* KSbO3 (space group R-3): DFT (PBE) a-axis lattice constant 5.482 Å, lattice parameter c 18.58 Å, mass per unit volume 4.302 g/cm3, avg. NN distance rNN 2.146 Å, average bond length from Sb to its 6 closest atoms 2.039 Å [lab value: a = 5.361, c = 18.211 Å (diffraction)]
* HfTiN2 (space group P-6m2, No. 187), (11-20) surface, slab thickness = 4.5 Å: DFT (PBEsol) N(E) within ~0.2 eV of EF 0.678 states/eV per atom